- BaPdAlGa (space group R3m): PET-MAD-S 1.6 (machine-learned potential) (remark: without LO-TO splitting) highest Γ-point phonon frequency 261 cm^-1
- Ga4Pb (space group I4/m): PET-OMat-S (machine-learned potential) (remark: without LO-TO splitting) highest Γ-point phonon frequency 146 cm^-1
- Al3Ta2W (space group R-3m): HSE06 (remark: without LO-TO splitting) highest Γ-point phonon frequency 572 cm^-1
- Ga2SeS (space group R3m), +1% uniaxial strain along [1-100]: SevenNet-l3i5+D3(BJ) (machine-learned potential) (remark: without LO-TO splitting) highest Γ-point phonon frequency 312 cm^-1; vs experimental value: unstrained GaSe0.5S0.5 (alloy, layered hexagonal, P63/mmc): highest zone-centre phonon 340 cm⁻¹ (Raman spectroscopy)
- Be2S5SeZn4 (space group P3m1): GGA-PBEsol (remark: without LO-TO splitting) highest Γ-point phonon frequency 614 cm^-1
- AlMg2NO2 (space group Cmc2_1): SevenNet-l3i5 (machine-learned potential) (remark: without LO-TO splitting) highest Γ-point phonon frequency 785 cm^-1
- B4CaTi (space group P6/mmm): GGA-PBEsol (remark: without LO-TO splitting) highest Γ-point phonon frequency 817 cm^-1
- HfSnO4 (space group Cmmm): GGA-PBEsol (remark: without LO-TO splitting) highest Γ-point phonon frequency 762 cm^-1
- GaRuSr2 (space group R3m), at 3 GPa: HSEsol (remark: without LO-TO splitting) highest Γ-point phonon frequency 272 cm^-1
- BiIS2Zn (space group C2/m): HSE06 (remark: without LO-TO splitting) highest Γ-point phonon frequency 321 cm^-1
- MgS4SiTl2 (space group I-42m), on the lattice of K2MgSiS4: r²SCAN (remark: without LO-TO splitting) highest Γ-point phonon frequency 511 cm^-1
- CuIn4Ni3 (space group Im-3m): GGA-PBEsol (remark: without LO-TO splitting) highest Γ-point phonon frequency 200 cm^-1
- InGa3PSb2As (space group Pmm2), -2% uniaxial strain along [001]: HSE06 (remark: without LO-TO splitting) highest Γ-point phonon frequency 319 cm^-1
- SSeTi3 (space group Cmcm): GGA-PBEsol (remark: without LO-TO splitting) highest Γ-point phonon frequency 365 cm^-1
- VMoSi4C6 (space group P3m1): HSE06 (remark: without LO-TO splitting) highest Γ-point phonon frequency 836 cm^-1
- CInTi2 MAX phase, -0.75% uniaxial strain along [0001]: HSE06 (remark: without LO-TO splitting) highest Γ-point phonon frequency 652 cm^-1
- NbO8P2Sr (space group C2/m): HSE06 (remark: without LO-TO splitting) highest Γ-point phonon frequency 1220 cm^-1
- BaSrCa2Si2 (space group Pmn21): HSE06 (remark: without LO-TO splitting) highest Γ-point phonon frequency 238 cm^-1
- Ge3SeTe2 (space group P3m1), -1.2% biaxial strain in the (0001) plane: LDA (remark: without LO-TO splitting) highest Γ-point phonon frequency 196 cm^-1
- Ta2O5 (space group C2/m): PET-OMAD-S (machine-learned potential) (remark: without LO-TO splitting) highest Γ-point phonon frequency 982 cm^-1
- Hf5S3Se5Te2 (space group P3m1), +4.5% biaxial strain in the (0001) plane, other dimensions held: rVV10 (remark: without LO-TO splitting) highest Γ-point phonon frequency 268 cm^-1
- CoCuNiSn2 (space group P3m1), -1% biaxial strain in the (11-20) plane: CHGNet 0.3.0 (machine-learned potential) (remark: without LO-TO splitting) highest Γ-point phonon frequency 227 cm^-1
- AgNi7 (space group Fm-3m), on the lattice of Pd7Ag: r²SCAN (remark: without LO-TO splitting) highest Γ-point phonon frequency 152 cm^-1
- InSbSc2 (space group R-3m): r²SCAN (remark: without LO-TO splitting) highest Γ-point phonon frequency 227 cm^-1
- HgBiOTe (space group C2): GGA-PBEsol (remark: without LO-TO splitting) highest Γ-point phonon frequency 387 cm^-1
- Ca2Se3Sr (space group P-3m1): GGA-PBEsol (remark: without LO-TO splitting) highest Γ-point phonon frequency 250 cm^-1
- AlCl3 (space group R-3): LDA (remark: without LO-TO splitting) highest Γ-point phonon frequency 458 cm^-1
- LaNi4Sr (space group F-43m): GGA-PBEsol (remark: without LO-TO splitting) highest Γ-point phonon frequency 218 cm^-1
- Fe2GaY2 (space group Immm): HSE06 (remark: doubtful; without LO-TO splitting) highest Γ-point phonon frequency 246 cm^-1
- Li2TlI3 (space group P-4m2), at 4 GPa: GGA-PBEsol (remark: without LO-TO splitting) highest Γ-point phonon frequency 434 cm^-1
- Ag2Si4TiZr (space group P4mm): PET-OMAD-S (machine-learned potential) (remark: without LO-TO splitting) highest Γ-point phonon frequency 332 cm^-1
- B2W (space group R-3m): HSE06 (remark: without LO-TO splitting) highest Γ-point phonon frequency 929 cm^-1